formula; space group; system; measured; functional; remark; calculated VBM–CBM gap [eV]
ScAsO4 (scandium arsenate); Pbcn; -; -; HSE06; -; 5.7
MAX-phase V2CGe; -; at 3 GPa; V2CGe (MAX phase, P63/mmc) at ambient pressure: band gap = 0 eV (a metal, no gap); HSE06; -; 0.0
CoGe (cobalt monogermanide); Pnma; -2% biaxial strain in the (010) plane; unstrained CoGe (P213): band gap = 0 eV (metallic, no gap); PBEsol+DMFT; -; 0.0
LaYMn2Co2P4; C222; -; -; PBEsol; -; 0.0
RhPt2Sn; P4/mmm; -; -; HSE06; -; 0.0
NaCdPO4 (sodium cadmium phosphate); I-4; +3% biaxial strain in the (100) plane, other dimensions held; -; DD-RSH-CAM; -; 7.7
YGaN2; P-4m2; +0.5% uniaxial strain along [100]; -; CAM-B3LYP; -; 4.6
Cu4Hg2SiGeS8; Pm; -0.5% uniaxial strain along [100]; -; MS-B86bl; -; 0.5
HfW2C2; Immm; -; -; HSE06; -; 0.0
Sn5Ge4Si; Imm2; at 6 GPa; -; BLYP; -; 0.0
Ti4CAs2N; P-3m1; on the lattice of Ti4CSb2N; -; mBEEF; -; 0.0
NbWSe4; P2/m; on the lattice of NbWS4; -; BEEF-vdW; -; 0.0
rock-salt zinc oxide; -; -0.75% biaxial strain in the (110) plane; unstrained ZnO (hexagonal): band gap = 3.3 eV (4 K, direct); r2SCAN; doubtful: two programs disagree under PBEsol; 1.5
YMoN3; Ama2; -; -; PBEsol; -; 1.0
Hf4RhZn; P4/mmm; +1% biaxial strain in the (001) plane; -; optB86b-vdW; -; 0.0
ilmenite-type MnNiO3; -; -; MnNiO3 (rhombohedral, R-3): band gap = 2.2 eV (nanostructure, UV-visible absorption); r2SCAN; -; 1.7